Computed values

## RhCoPt2 in R-3m
HSEsol results
remark: doubtful: the cells may be in different spin or electronic states, so their differences needn't come from the stated change
magnetic moment: 0.67 μB/atom

## Cd2HgSTe2 in I-4m2
SG4 results
volume: 30.9 Å³/atom

## CuInSeS in Cc
PBEsol+U results
remark: doubtful: it includes the strain energy of another functional's geometry
energy of mixing from CuInSe2 and CuInS2 in the I-42d structure: 2.210 meV/atom

## BeZnSe2 in Pmn21, (110) surface, 10.2 Å film
r²SCAN results
ionization potential: 5.63 eV

## Cu7Al in Fm-3m, neutral aluminum on the copper site (next to 2 Al and 10 Cu), 32-atom cell
HSE results
density of states within about 0.4 eV of the Fermi level: 0.218 states/eV per atom

## Ba3SnN in P63/mmc, (11-20) surface, 11.3 Å film
GGA-PBEsol results
density of states within about 0.2 eV of the Fermi level: 0.830 states/eV per atom

## NaIn3 in Pm-3m, neutral interstitial oxygen atom, 32-atom cell
r2SCAN+D3(BJ)-ATM results
density of states within about 0.4 eV of the Fermi level: 0.362 states/eV per atom

## Föppl-structure LiO, lithium-site gold (site 2 of 2), 25% Au
r²SCAN results
calculated widest gap near the Fermi level: 1.099 eV
calculated gap between filled and empty levels: 1.099 eV
lab value: undoped LiO (P63/mmc): optical gap 3.0 eV (powder, 295 K, UV/Vis diffuse reflectance)

## Cs2Al2P2S in C2/m, (010) surface, 7.9 Å film
HSE results
surface energy: 0.40 J/m2

## Sc3Ir2Zn in P4/mmm, (110) surface, 6.7 Å film
GGA-PBEsol results
remark: doubtful
density of states within about 0.2 eV of the Fermi level: 0.728 states/eV per atom

## TiPdZn2 in F-43m, (110) surface, 8.6 Å film
PET-MAD-S 1.6 (machine-learned potential) results
surface energy: 1.62 J/m2

## InScO3 in R3m, (11-20) surface, 3.4 Å film
MACE-MPA-0 (machine-learned potential) results
surface energy: 0.91 J/m2

## wurtz-stannite Ag2CdSiS4, silver-site niobium, 1 in 8
TPSSh results
remark: doubtful: the moment doesn't fit the electron count, so bands are partly filled on this k-mesh
calculated widest gap near the Fermi level: 0.702 eV
calculated gap between filled and empty levels: 0.000 eV
net spin moment of the cell: 3.75 μB
largest spin moment on one atom: 2.069 μB
lab value: undoped Ag2CdSiS4 (Pmn21): band gap 2.56 eV (powder, diffuse reflectance)

## CaZnTeO5 in C2/c, (110) surface, 10.1 Å film
r²SCAN results
calculated band gap: 2.78 eV

## KClF2 in R-3m, (11-20) surface, 8.6 Å film
HSEsol results
electron affinity: 2.35 eV

## In2GeTe in I-42d, (110) surface, 6.8 Å film
HISS results
remark: doubtful: it includes the strain energy of another functional's geometry
surface energy: 0.51 J/m2

## HfCoNi4 in F-43m, neutral missing cobalt atom, 24-atom cell
GGA-PBEsol results
mean outward shift of the defect site's first shell of neighbours: 0.016 Å
largest shift of a host atom: 0.038 Å

## In2GaAlAs4 in Amm2
GGA-PBEsol results
formation energy: -0.27 eV/atom

## In5Ga3Te2Se6 in P1, indium-site cadmium (site 1 of 5), 1 in 10
r2SCAN+rVV10 results
calculated widest gap near the Fermi level: 0.688 eV
calculated gap between filled and empty levels: 0.000 eV

## Nb5Ru in P4/mmm, (110) surface, 4.5 Å film
HSE results
remark: doubtful: it includes the strain energy of another functional's geometry
surface energy: 2.51 J/m2

## Ti2Ir2Co2GaAl in P-4m2, neutral cobalt on the titanium site (site 1 of 2), 32-atom cell
GGA-PBEsol results
mean outward shift of the defect site's first shell of neighbours: -0.026 Å
largest shift of a host atom: 0.035 Å

## HfZr2S4Se2 in P-3m1, neutral zirconium on the hafnium site, 63-atom cell
LAK results
calculated widest gap near the Fermi level: 1.052 eV
calculated gap between filled and empty levels: 1.052 eV

## Mg14MnGa in P-6m2, neutral N interstitial, 48-atom cell
GGA-PBEsol results
remark: doubtful
net spin moment of the cell: 10.74 μB

## Y2Co3Rh in R-3m
PBEsol+DMFT results
remark: not the ground state
calculated band gap: 0.00 eV